{"formula": "SrCeI4", "sg": "#15", "xc": "r²SCAN", "remark": "doubtful", "volume [Å³ per atom]": 40.4, "experiment": "volume 38.24 Å³/atom (diffraction)"}